| compound | symmetry | case | theory | remark | top zone-centre optical mode [cm-1] | experimental value |
|---|---|---|---|---|---|---|
| Al6P5As | P-4m2 | +1.6% uniaxial strain along [001] | DFT-PBEsol | without LO-TO splitting | 473 | - |
| AsTe2 | C2/m | - | DFT-PBEsol | without LO-TO splitting | 192 | - |
| LiBa4CuC2O10 | I-42m | - | DFT-PBEsol | without LO-TO splitting | 1443 | - |
| Hf5Se | C2/m | - | DFT-PBEsol | without LO-TO splitting | 165 | - |
| AlB2N3 | P3m1 | +2% biaxial strain in the (11-20) plane | DFT-PBEsol | without LO-TO splitting | 1113 | - |
| BaGaAlSe4 | P4/nbm | - | DFT-r2SCAN | without LO-TO splitting | 397 | - |
| FeGa2Al6 | P-62m | - | PET-OMat-S (machine-learned potential) | without LO-TO splitting | 312 | - |
| CoIrSi4 | R-3m | - | DFT-PBEsol | without LO-TO splitting | 361 | - |
| Cu2InAuSn2 | P-4m2 | - | DFT-PBEsol | without LO-TO splitting | 188 | - |
| ScTiNi4Al2 | P4/mmm | - | DFT-r2SCAN | without LO-TO splitting | 358 | - |
| delafossite CuAlO2 | R-3m | - | BEEF-vdW | without LO-TO splitting | 730 | highest zone-centre phonon 773 cm⁻¹ (delafossite 3R, powder, 300 K, Raman spectroscopy) |
| L12 CrNi3 | - | -2% uniaxial strain along [001] | MEAM (force field) | without LO-TO splitting | 283 | - |
| Na2H2ClF3 | Pm | +4.5% biaxial strain in the (001) plane, other dimensions held | DFT-r2SCAN | without LO-TO splitting | 2332 | - |
| ScInS3 | P21/m | -0.75% uniaxial strain along [010] | rVV10 | without LO-TO splitting | 357 | - |
| CdZn4STe4 | I-4 | on the lattice of MgZn4STe4 | DFT-PBEsol | without LO-TO splitting | 285 | - |
| Al2Te5 | Cmc21 | -1% biaxial strain in the (001) plane | HSE06+D3 | without LO-TO splitting | 395 | - |
| KInCl2 | R-3m | - | DFT-PBEsol | without LO-TO splitting | 210 | - |
| Ge2BiNbO6 | R3 | - | r2SCAN+rVV10 | without LO-TO splitting | 707 | - |
| TiNiGe | Pnma | -1.5% biaxial strain in the (001) plane | DFT-PBEsol | without LO-TO splitting | 330 | - |
| CsCl-type RuAl | - | - | DFT (LDA) | without LO-TO splitting | 326 | - |
| NO2 | P-1 | at 4 GPa | optPBE-vdW | without LO-TO splitting | 1732 | NO2 (Im-3) at ambient pressure: highest zone-centre phonon 1724 cm⁻¹ (Raman) |
| KRb3Cl4F4 | Amm2 | - | DFT-PBEsol | without LO-TO splitting | 427 | - |
| Hf4Au4InGa3 | P-43m | - | DFT-PBEsol | without LO-TO splitting | 194 | - |
| Pb4Zr3O10 | I4/mmm | on the lattice of Ba4Zr3O10 | MACE-MPA-0 (machine-learned potential) | without LO-TO splitting | 641 | - |